First-principles data

- (101̄1) Hf₅Si₃N surface (P6₃/mcm): DFT (r2SCAN) E_vac − EF 3.43 eV
- Mg2CdSe3 (Cmc21): r²SCAN with spin-orbit coupling r²SCAN valence-band split-off gap Δso 0.371 eV, r²SCAN spin-splitting energy ΔE at the VBM 0.000 meV, linear spin-splitting coefficient at the valence band maximum (r2SCAN) 0.07 eV Å, proportion of Rashba-type spin texture at the VB edge calculated with r²SCAN 79 %, proportion of spin along one axis at the top of the valence band (r2SCAN meta-GGA) 91 %
- (111) Sr₂Ir₂O₇ surface (Fd3̄m): DFT (r2SCAN) surface formation energy 1.01 J/m^2
- ScSiSe₃ (P3̄1m): hybrid DFT (HSE06) calculated band gap 2.03 eV
- TmVO₄ (I4₁/amd): DFT (r2SCAN) atomic volume 12.8 Å^3/atom [measured: volume 12.66 Å³/atom (diffraction)]
- Y16Mo15O48Te (P-1): hybrid DFT (HSE06) (remark: the magnetic order is undecided) highest magnetic moment on any atom 1.60 μB, spontaneous magnetization 0.02 T, energy advantage of parallel spin alignment over the best alternative arrangement -103 meV per magnetic atom
- (001) BiSb₇Te₁₂ surface (C2/m): r²SCAN+rVV10 surface formation energy 0.16 J/m^2
- olivine-type Ca₂GeO₄: DFT (r2SCAN) optical dielectric constant calculated with r2SCAN 3.00
- SrCa₆O(PO₄)₄ (R3̄m): DFT (r2SCAN) calculated density 3.36 g cm⁻³, E_hull (compound itself excluded from the hull) -4 meV/atom, cohesive energy 5.86 eV per atom
- ZnTe (P6₄22): DD-r²SCANH with spin-orbit coupling excess of the smallest direct bandgap over the fundamental bandgap at the DD-r2SCANH level 0.03 eV
- cubic SrSnO₃ (Pm3̄m): DFT (r2SCAN) E_form -2.45 eV per atom
- (110) Gd₃MgO surface (Pm3̄m): r²SCAN+rVV10 surface formation energy 1.17 J/m^2
- ordered InSb₀.₇₅P₀.₂₅ (Pmm2): r²SCAN+rVV10 bulk modulus 50 GPa
- (150) Ta₂MoC₃ surface (Immm): DFT (r2SCAN) surface formation energy 1.79 J/m^2
- Ni₁₅O₁₆ (R3̄m): DFT (r2SCAN) elongation ratio of the Wulff shape 1, flatness of the Wulff construction 1.002, area-weighted mean surface energy from the Wulff construction 1.02 J/m^2, energy of formation of a 5 nm nanocrystal -1.046 eV per atom
- (110) LiMgPdSn-type TiFeCoAl surface: RPBE (remark: on (110), next to Co, Fe and Ti) ΔE‡(N₂* dissociation, RPBE) 1.52 eV, activation barrier Ea for dissociating gaseous N₂ on the surface, calculated with the RPBE functional 0.23 eV, N₂ dissociation TS energy (RPBE) 0.225 eV